Simulation summary

HfTa3 [#187] by PBEsol → density of states within about 0.2 eV of the Fermi level 1.338 states/eV per atom, mean Fermi velocity 3.653 10⁵ m/s
GeSi2C3 [#119] by PET-OMat-S (machine-learned potential) (remark: without LO-TO splitting) → highest zone-center phonon frequency 821 cm⁻¹
SnOS [#198] by PBEsol → shear modulus (Hill average) 19.17 GPa, Young's modulus (Hill average) 54.30 GPa, elastic constant C11 134.3 GPa, elastic constant C12 95.37 GPa, elastic constant C44 18.98 GPa
rock salt ScSb [#225] by PET-OMAD-S (machine-learned potential) → formation energy -1.0 eV per atom [measured: formation enthalpy = -224 kJ/mol (298 K, direct synthesis calorimetry)]